Computed values

trigonal CsK2ScV2O8 [No. 164] was studied in CHGNet 0.3.0 (machine-learned potential), where its bulk modulus B equals 44 GPa. Within SevenNet-0 (machine-learned potential), Bi2ScAlO6 [I4/m] is found to have a maximum phonon frequency at Γ (simulation cell) of 704.3 cm^-1. Within PBEsol0, vacancy-ordered double perovskite Rb2TeCl6 [No. 225] is found to have a theoretical max. energy gap near E_F of 4.273 eV and a theoretical HOMO-LUMO gap of 4.273 eV. Experiment gives Rb2TeCl6 (Fm-3m) an optical gap of 2.38 eV (300 K, diffuse reflectance). The (010) surface of orthorhombic Hf3C2N [No. 71] (d_slab = 4.6 Å) was studied in AM05 (remark: doubtful: it includes the strain energy of another functional's geometry), where its surface energy equals 2.05 J/m^2. monoclinic NaLaHfZrO6 [No. 8] was studied in GGA-PBEsol (remark: doubtful), where its hole conductivity effective mass (directional harmonic mean) equals 1.889 m0. Within GGA-PBE, monoclinic Ir2AgCu2Al5 [No. 8] is found to have a near-Fermi-level density of states (DOS, window half-width ≈ 0.4 eV) of 0.355 states/eV per atom. orthorhombic Na2La2Sb2O [No. 44] was studied in GGA-PBE, where its mean atomic volume equals 27.5 A^3/atom. The Se_P defect in trigonal Al3PAsSb [No. 156] (1 out of 4) was studied in r2SCAN meta-GGA, where its ΔE_sub equals 0.61 eV.